Within GGA-PBE, ScTm (space group P-6m2, hexagonal) is found to have a volumetric mass density of 6.319 g/cc, a mean NN distance of 3.393 Å, a lattice parameter a of 3.433 Å, a lattice parameter c of 5.506 Å and a mean Sc-site bond distance (CN = 12) of 3.413 Å.
Within WC, In4Cu (space group I4/mmm, tetragonal) is found to have a calculated energy band gap of 0.00 eV.
Within MACE-MPA-0 (machine-learned potential), ordered W0.5Mo0.5N (space group P-3m1, trigonal) (+3% [0001]/[1-100] shear strain) is found to have an E(ε) − E(0) of 5.962 meV atom⁻¹ and a stress in shear of 6.396 GPa.
Within LDA, Cu3InO2 (space group R-3m, rhombohedral) is found to have a calculated energy band gap of 0.00 eV.
CuAu-I-type GaSb0.5As0.5 ((001) in-plane biaxial strain of +1%, no out-of-plane cell relaxation) was studied in r²SCAN+SOC, where its E(ε) − E(0) equals 2.236 meV atom⁻¹ and its mean in-plane stress (negative in compression) equals 1.327 GPa.
Within AM05, CoFeLi2O4 (space group R-3m, rhombohedral) (remark: doubtful: the cells may be in different spin or electronic states, so their differences needn't come from the stated change) is found to have a maximum atom-resolved spin moment of 0.938 Bohr magnetons.
ZnCd6S7 (space group I-4m2, tetragonal) ((110)-plane biaxial strain: -1%) was studied in PET-OMat-S+D3(BJ) (machine-learned potential), where its E(ε) − E(0) equals 0.816 meV atom⁻¹ and its mean in-plane stress (negative in compression) equals -0.534 GPa.
Within WC, CoBa2S2Br2 (space group I4/mmm, tetragonal) (FM) (remark: doubtful) is found to have a net magnetization of 0.32 μB/atom.
In the lab, Sb2O3 (phase not stated) shows a formation enthalpy of -708.8 kJ/mol (298 K). Sb2O3 (space group P42/mcm) was studied in r²SCAN, where its ΔH_f equals -1.09 eV/atom.
A two-dimensional (2D) nanosheet of CoBr2 (+2.4% uniaxial strain along the shortest lattice vector, other dimensions fixed) was studied in optB88-vdW, where its ionization energy equals 6.01 eV.
Co2Cu3 (space group R-3m) (+1.5% biaxial strain in the (0001) plane) was studied in LDA, where its net magnetization equals 0.58 μB/atom.
Within GGA-PBE, RuCoP3 (space group P-4c2) is found to have a maximum atom-resolved spin moment of 0.000 Bohr magnetons.
Within PW91, CdHgTe2 (space group P3m1) (at 2 GPa) is found to have a lowest zone-center optical phonon frequency (negative if imaginary) of 18.70 cm-1.
AlRu2Mo (space group Fm-3m, cubic) was studied in PET-OMat-S (machine-learned potential), where its G_VRH equals 72.72 GPa, its Young's modulus (Voigt–Reuss–Hill average) equals 197.9 GPa, its elastic modulus C11 equals 298.2 GPa, its elastic modulus C12 equals 206.8 GPa, its elastic modulus C44 equals 99.29 GPa and its Poisson's ratio (Voigt–Reuss–Hill average) equals 0.361.
Within r²SCAN+rVV10, NaLuTi2O6 (space group Amm2) (at 7.5 GPa) (remark: doubtful: the k-points may have missed a band edge, or a crossing of bands) is found to have a CBM effective mass of 1.41 mₑ.
Experimentally, LaSb (Fm-3m) has a volume of 33.93 Å³/atom (diffraction). Within GGA-PBEsol, NaCl-type LaSb is found to have a cell volume per atom of 33.6 Å3/atom.
Within PET-OMAD-S (machine-learned potential), Zn2Cd4S5Te (space group P3m1, trigonal) (at p = 2 GPa) is found to have a cell volume per atom of 23.5 Å3/atom.
ordered In0.125Ga0.875As (space group P3m1, trigonal) was studied in PBE0@PBE, where its calculated energy band gap equals 1.64 eV.
Within LDA, ordered W0.25Mo0.75S2 (space group Pmm2, orthorhombic) (remark: doubtful: it includes the strain energy of another functional's geometry) is found to have a ΔH_f of -1.09 eV/atom.
CaS (space group Fm-3m, cubic) (lattice fixed to that of CaSe) was studied in GGA-PBE, where its mean NN distance equals 2.982 Å and its mean S-site bond distance (CN = 6) equals 2.982 Å.
Within r²SCAN, Al2ScYO6 (space group P-3m1, trigonal) is found to have a volumetric mass density of 4.264 g/cc, a mean NN distance of 1.921 Å, a lattice parameter a of 3.334 Å, a lattice parameter c of 11.48 Å and a mean Sc-site bond distance (CN = 6) of 2.153 Å.
AcH2 (space group Fm-3m, cubic) (-2.25% [111] uniaxial strain) was studied in GGA-PBEsol, where its lowest zone-center optical phonon frequency (negative if imaginary) equals 820.2 cm-1.
AgP2VSe6 (space group C2, monoclinic) was studied in RPBE, where its D(E) averaged from about 0.2 eV below to about 0.2 eV above E_F equals 0.472 states/eV per atom, its spin polarisation near the Fermi level equals 99.74 % and its maximum atom-resolved spin moment equals 1.857 Bohr magnetons.
Within GGA-PBE, Au2PbP2 (space group Cmcm) (+0.75% biaxial strain in the (010) plane) is found to have a D(E) averaged from about 0.2 eV below to about 0.2 eV above E_F of 0.345 states/eV per atom, an E(ε) − E(0) of 1.296 meV atom⁻¹ and a mean in-plane stress (negative in compression) of 1.208 GPa.
ReSnS3Se (space group P3m1, trigonal) (at p = 1.5 GPa) was studied in rVV10, where its cell volume per atom equals 21.3 Å3/atom.
When unstrained ZrO2 (monoclinic, P21/c) is measured, the smallest direct gap is 5.3 eV (electron energy loss spectroscopy). Within GW (G₀W₀@PBEsol), anatase-type ZrO2 (+3% uniaxial deformation along [001], cell otherwise fixed) is found to have a calculated E_g (direct) of 5.981 eV.
TaNi2 (space group I4/mmm) (at 5 GPa) was studied in EAM (force field) (remark: doubtful: it relaxed to a cell whose proportions differ from the given one's by over 8%; without LO-TO splitting), where its ω_max(Γ) equals 262 cm-1.
rock-salt TiC (space group Fm-3m) (at 2.5 GPa) was studied in GGA-PBE, where its D(E) averaged from about 0.2 eV below to about 0.2 eV above E_F equals 0.146 states/eV per atom.
PdAuAg6 (space group P4/mmm) was studied in SevenNet-0 (machine-learned potential), where its G_VRH equals 17.83 GPa, its Young's modulus (Voigt–Reuss–Hill average) equals 50.52 GPa, its elastic modulus C11 equals 116.3 GPa, its elastic modulus C12 equals 93.19 GPa, its elastic modulus C13 equals 93.64 GPa and its elastic modulus C33 equals 115.7 GPa.
IrPtCoAl3 (space group P4mm) (-1.6% uniaxial strain along [100]) was studied in GGA-PBEsol, where its D(E) averaged from about 0.2 eV below to about 0.2 eV above E_F equals 0.334 states/eV per atom, its E(ε) − E(0) equals 2.246 meV atom⁻¹ and its stress along the uniaxial loading direction (positive for tension) equals -3.965 GPa.
Within GGA-PBEsol, ordered BaZr0.5Ti0.5O3 (space group P4/mmm, tetragonal) ((110)-plane biaxial strain: +1%) (remark: doubtful) is found to have a hole eff. mass (directional harmonic avg.) of 1.302 mₑ.
IrRhCo2 (space group R-3m) was studied in GGA-PBE (remark: doubtful: it includes the strain energy of another functional's geometry), where its ΔH_f equals 0.09 eV/atom.